First-principles data

In the lab, ScN (Fm-3m) shows a highest zone-centre phonon of 340.7 cm⁻¹ (film, spectroscopic ellipsometry). PET-OMat-S (machine-learned potential) gives rock-salt ScN [Fm-3m] (+3.38% shear strain between [110] and [001]) (remark: without LO-TO splitting) a highest zone-center phonon of 279 cm-1.
PET-OMat-S (machine-learned potential) predicts that Pt3Li3ZnSn [Pmm2, no. 25] (remark: without LO-TO splitting) has a highest zone-center phonon of 437 cm-1.
Experimentally, unstrained BaTiO3 (tetragonal perovskite, P4mm) has a highest zone-centre phonon of 520 cm⁻¹ (powder, 300 K, Raman spectroscopy). PET-MAD-S 1.6 (machine-learned potential) gives cubic BaTiO3 [Pm-3m, no. 221] (uniaxial strain ε = -0.5% along [110]) (remark: without LO-TO splitting) a highest zone-center phonon of 463 cm-1.
As measured, unstrained PbTiO3 (tetragonal, P4mm) has a highest zone-centre phonon of 794 cm⁻¹ (single crystal, A1(LO3) mode, Raman). PBEsol gives tetragonal PbTiO3 [P4mm, no. 99] (same cell size and shape as BaTiO3) (remark: without LO-TO splitting) a highest zone-center phonon of 625 cm-1.
PET-OMat-S (machine-learned potential) predicts that AgFeC2O6 [R-3] (-3% uniaxial strain along [0001], other dimensions held) (remark: not the ground state; without LO-TO splitting) has a highest zone-center phonon of 1365 cm-1.
EAM (force field) predicts that Fe2PtCo [Cmmm] (remark: without LO-TO splitting) has a highest zone-center phonon of 269 cm-1.
PBE+D3(BJ) predicts that AlCl3 [C2/m, no. 12] (+1.5% isotropic strain within the (001) plane) (remark: without LO-TO splitting) has a highest zone-center phonon of 430 cm-1.
PET-MAD-S 1.6 (machine-learned potential) predicts that LiCuH2 [P4/mmm, no. 123] (remark: without LO-TO splitting) has a highest zone-center phonon of 1109 cm-1.
In experiments on unstrained WSe2 (P63/mmc), the highest zone-centre phonon is 310 cm⁻¹ (resonant Raman scattering). PET-MAD-S 1.6+D3(BJ) (machine-learned potential) gives 2H-WSe2 (-1.5% isotropic strain within the (0001) plane) (remark: without LO-TO splitting) a highest zone-center phonon of 317 cm-1.
In the lab, unstrained LiH (Fm-3m) shows a highest zone-centre phonon of 590.4 cm⁻¹ (zone-centre TO phonon). LDA predicts that NaCl-type LiH (uniaxial strain ε = +2% along [111]) (remark: without LO-TO splitting) has a highest zone-center phonon of 637 cm-1.
MACE-MPA-0 (machine-learned potential) gives TaN [P63/mmc, no. 194] (remark: without LO-TO splitting) a highest zone-center phonon of 622 cm-1.
rev-vdW-DF2 predicts that a freestanding sheet of BN (remark: without LO-TO splitting) has a highest zone-center phonon of 1344 cm-1.